compound, space group, method, cell volume per atom [A^3/atom], experiment
potassium auride, "Cmcm, #63", r2SCAN+rVV10, 31.1, -
perovskite lanthanum indate, -, r²SCAN, 14.1, "volume 13.97 Å³/atom (295 K, diffraction)"
SnGa₈In, "P2/m, #10", r²SCAN, 20.8, -
sodamide, "Pmmn, #59", r2SCAN+D3, 10.4, NaNH2 (Fddd): volume 11.79 Å³/atom (diffraction)